[GFN1-xTB (tight binding)] VMo3S6Se2 (Pm) (remark: doubtful: it relaxed to a cell whose proportions differ from the given one's by over 8%): bulk modulus = 48 GPa
[GW (G0W0@PBEsol)] AlBN2 (P3m1): calculated band gap = 5.44 eV
[LDA+U] ScBi2FeO6 (R3), +2.25% shear strain between [11-20] and [0001] (remark: not the ground state): calculated band gap = 1.85 eV
[GGA-PBE] GeSi8C (Imm2), +2.25% shear strain between [010] and [100]: mean distance to the nearest neighbour = 2.265 Å, shortest distance from C to its first shell of neighbours = 2.102 Å, longest distance from C to its first shell of neighbours = 2.105 Å
[GGA-PBEsol] beta-brass (CuZn) (Pm-3m): bulk modulus = 135 GPa; vs experiment: bulk modulus = 116.2 GPa (from measured elastic constants)
[GGA-PBE] ordered Cd0.5Hg0.5Se (R3m) (remark: doubtful: it includes the strain energy of another functional's geometry): energy relative to the Pmn21 structure = -1.04 meV/atom
[GGA-PBE] MoNbAl4 (P2), at 7.5 GPa: lattice constant a = 4.848 Å, lattice constant b = 6.830 Å, lattice constant c = 8.367 Å, density = 5.337 g/cm³, mean distance to the nearest neighbour = 2.622 Å, shortest distance from Mo to its first shell of neighbours = 2.593 Å
[SevenNet-0 (machine-learned potential)] Li2BiNbO6 (R-3) (remark: without LO-TO splitting): highest zone-center phonon frequency = 695 cm-1
[MACE-MPA-0 (machine-learned potential)] YLaAl2O6 (P-3m1): bulk modulus = 148 GPa
[GGA-PBEsol] ZrV3Si2Ge2 (Pm): density of states within about 0.2 eV of the Fermi level = 0.849 states/eV per atom
[GGA-PBE] Li2AgTl (Fm-3m), on the lattice of Li2AgSn: calculated band gap = 0.00 eV
[GGA-PBE] B1 magnesia: mean electron effective mass = 0.34 m_e
[GGA-PBE] galena (lead(II) sulfide), +0.75% biaxial strain in the (001) plane: energy relative to the unstrained cell = 1.106 meV/atom, mean in-plane stress, positive in tension = 0.983 GPa
[LAK] tetragonal tungsten(VI) oxide (P4/nmm): bulk modulus = 156 GPa; vs experiment: WO3 (P21/c): bulk modulus = 27 GPa
[DFT-LDA] zinc blende Si0.5Ge0.5: calculated smallest direct gap = 1.629 eV
[rev-vdW-DF2] tantalum diselenide (P63/mmc): density of states within about 0.2 eV of the Fermi level = 0.824 states/eV per atom
[PET-OMat-S (machine-learned potential)] Pd3Cd3Sb2 (Pm), +1% biaxial strain in the (010) plane: volume = 20.5 Å³/atom
[SevenNet-l3i5 (machine-learned potential)] ordered Ge0.7Si0.3 (R3m): lowest optical phonon at the zone centre (negative if imaginary) = 48.49 cm⁻¹
[HSE06@PBE] vacancy-ordered double perovskite cesium hexaiodoplatinate: calculated band gap = 1.27 eV; vs experiment: optical gap = 1.3 eV (powder, UV-vis-NIR with integrating sphere)
[DFT-LDA] Ti2PtNiSi4 (Pm): density of states within about 0.2 eV of the Fermi level = 0.323 states/eV per atom
[TPSS] Ta4WMoC6 (P3m1): density of states within about 0.4 eV of the Fermi level = 0.394 states/eV per atom
[r2SCAN+D3(BJ)] BiSbSe3, two-dimensional crystal: electron affinity = 4.98 eV
[DFT-LDA] 2H-WTe2 (P63/mmc), -1.5% biaxial strain in the (0001) plane: calculated smallest direct gap = 1.132 eV
[r²SCAN] Ag2PbGeTe4 (Ama2), -1.6% biaxial strain in the (001) plane: mean electron effective mass = 0.84 m_e
[GW (G0W0@PBE)] ScGe2SbTe5 (P3m1), +1.2% biaxial strain in the (0001) plane: calculated smallest direct gap = 0.576 eV
[PBEsol+U] chromium difluoride (P21/c), +1.2% biaxial strain in the (100) plane: largest spin moment on one atom = 3.119 μB; vs experiment: unstrained CrF2 (distorted rutile, P21/c): ordered moment = 4 μB (for Cr)
[GW (G0W0@PBE)] α-quartz silicon dioxide: calculated smallest direct gap = 9.253 eV; vs experiment: SiO2 (P42/mnm): optical gap = 8.75 eV (single crystal, 290 K, optical absorption threshold)
[GGA-PBEsol] Ba2CoCuO6 (P-3m1), -3% uniaxial strain along [0001] (remark: doubtful): largest spin moment on one atom = 0.647 μB, energy relative to the unstrained cell = 5.777 meV/atom, uniaxial stress, positive in tension = -7.572 GPa
[GGA-PBE] ordered Zr0.5Ti0.5O2 (I-4m2), +1% biaxial strain in the (001) plane: energy relative to the unstrained cell = 1.869 meV/atom, mean in-plane stress, positive in tension = 2.462 GPa
[PET-MAD-S 1.6 (machine-learned potential)] RbTe2Se6 (R-3m): volume = 34.9 Å³/atom
[MS2] TiVO4 (Cmmm): net magnetic moment = 0.17 μB/atom
[GGA-PBE] Cs4BiTaCl12 (R-3m) (remark: doubtful): lattice constant c = 38.58 Å